{"compound": "ordered Ge0.9Si0.1", "space_group": "R3m", "method": "DFT-LDA", "length of lattice vector a [Å]": 3.958, "c-axis length [Å]": 48.40}
{"compound": "GeSb2Se4", "space_group": "R3m", "system": "S substituting for Se (next to 6 Sb), 1 in 16", "method": "rev-vdW-DF2", "length of lattice vector a [Å]": 4.026, "c-axis length [Å]": 38.75, "average distance from the dopant site to its 6 nearest neighbors [Å]": 2.946, "ΔV/V (per-atom volumes) [%]": -0.604}
{"compound": "rock-salt SnSe", "space_group": "Fm-3m", "observed": "volume = 27.27 Å³/atom (diffraction)", "method": "GGA-PBE", "atomic volume [Å³/atom]": 27.7}
{"compound": "ordered In0.5Al0.25Ga0.25Sb", "space_group": "Pm", "method": "PET-OMAD-S (machine-learned potential)", "atomic volume [Å³/atom]": 31.6}
{"compound": "α-Ti", "space_group": "P63/mmc", "system": "(0001) surface, 13.8 Å film", "method": "GGA-PBEsol", "average distance from each atom to its closest neighbor [Å]": 2.747, "z_max − z_min of the slab's atomic positions [Å]": 11.25, "shortest nearest-neighbor distance [Å]": 2.714}
{"compound": "TaNbP2", "space_group": "Cm", "system": "Ge substituting for P (site 1 of 6), 16.7% Ge", "method": "GGA-PBEsol", "length of lattice vector a [Å]": 15.18, "b-axis lattice constant [Å]": 3.305, "c-axis length [Å]": 10.15, "average distance from the dopant site to its 6 nearest neighbors [Å]": 2.605, "ΔV/V (per-atom volumes) [%]": 1.853}
{"compound": "Bi2Te3", "space_group": "R-3m", "system": "sheet, 1 layer", "method": "PBE+D3(BJ)", "average distance from each atom to its closest neighbor [Å]": 3.094, "geometric thickness (center to center of the outermost atoms) [Å]": 7.580, "length of lattice vector a [Å]": 4.351}
{"compound": "Hf3Zr2N5", "space_group": "C2/m", "system": "Sc substituting for Zr, 1 in 6", "method": "GGA-PBE", "density of states N(E) averaged over approximately EF ± 0.4 eV [states/eV per atom]": 0.308}
{"compound": "MgZnAl4S8", "space_group": "F-43m", "method": "GGA-PBEsol", "bulk modulus B [GPa]": 89}
{"compound": "ordered CdTe0.5Se0.5", "space_group": "P-4m2", "method": "r²SCAN", "atomic volume [Å³/atom]": 32.0}
{"compound": "Y2TaNbO8", "space_group": "P1", "method": "GGA-PBEsol", "computed band gap [eV]": 2.71}
{"compound": "ZnBaAsF", "space_group": "P4/nmm", "system": "neutral V_As defect, relative to the pure elements, supercell of 32 atoms", "method": "GGA-PBEsol", "remark": "doubtful", "formation energy [eV]": 2.44}
{"compound": "SnNiCu2", "space_group": "P21/m", "system": "(010) surface, t_film = 6.4 Å", "method": "AM05", "density of states N(E) averaged over approximately EF ± 0.2 eV [states/eV per atom]": 0.538}
{"compound": "NbTaO5", "space_group": "P2/m", "system": "P_O defect (next to 2 Nb), 1 out of 20", "method": "DFT-LDA", "remark": "doubtful: it includes the strain energy of another functional's geometry", "substitutional energy [eV]": 7.56}
{"compound": "RuCoNiAl6", "space_group": "P3m1", "system": "(11-20) surface, 8.1 Å film", "method": "GGA-PBEsol", "remark": "doubtful", "density of states N(E) averaged over approximately EF ± 0.2 eV [states/eV per atom]": 0.495}
{"compound": "PbZnPdRu", "space_group": "P4mm", "method": "r²SCAN", "density of states N(E) averaged over approximately EF ± 0.4 eV [states/eV per atom]": 0.431}